Compound & Space group & Case & Method & Remark & Result & experiment \\
\hline
ordered Sr$_2$Cd$_{0.5}$Hg$_{0.5}$As$_2$ & Cm & -1% equibiaxial strain in (001) & HSE06 & - & calculated band-gap energy 0.87 eV & - \\
PdHfSi & Pnma & - & r2SCAN & - & a-axis length 6.566 Å; cell length b 3.867 Å; unit-cell edge length c 7.556 Å; D$_{calc}$ 10.84 g/cm³; mean nearest-neighbor separation 2.561 Å & a = 6.57, b = 3.874, c = 7.565 Å (diffraction, on the paper's own axes) \\
ordered GeS$_{0.5}$SeTe$_{0.5}$ & P3m1 & - & rev-vdW-DF2 & - & near-Fermi-level density of states (DOS, window half-width ≈ 0.2 eV) 0.451 states/eV per atom & - \\
BiTl$_3$Se$_3$ & R3m & - & PBEsol & - & stiffness matrix element C13 19.26 GPa; stiffness matrix element C33 26.26 GPa; stiffness matrix element C44 8.36 GPa; Poisson's ratio ν$_H$ in the Hill approximation 0.335; polycrystalline P-wave velocity 2.004 km/s; polycrystalline transverse sound velocity 0.999 km/s & - \\
SrB$_2$PtO$_6$ & R$\bar{3}$ & +2% equibiaxial strain in (11$\bar{2}$0) & r2SCAN & - & static k value 8.6 & - \\
rutile SnO$_2$ & - & - & HSE06 & - & calculated band-gap energy 2.79 eV & band gap 3.5 eV (approximate) \\
Al$_2$InP$_2$As & I$\bar{4}$m2 & -3% equibiaxial strain in (110) & SG4 & - & calculated band-gap energy 1.06 eV & - \\
LiAlSe2 (lithium aluminum selenide) & I-42d & - & PBEsol & without LO-TO splitting & highest optical phonon frequency at Γ 375 cm-1 & - \\